Simulation summary

Q: What does r2SCAN meta-GGA give for TiSnGe2Te2 (space group P4mm, #99)?
A: The lowest optical phonon at the zone centre (negative if imaginary) is 24.56 cm⁻¹.

Task: estimate the DFT (PBEsol) result for BaSe<sub>3</sub> (space group P-42<sub>1</sub>m) (at 0.5 GPa).
Answer: volume 26.6 Å³ per atom
In the lab, BaSe3 (P-421m) at ambient pressure shows a volume of 28.15 Å³/atom (diffraction).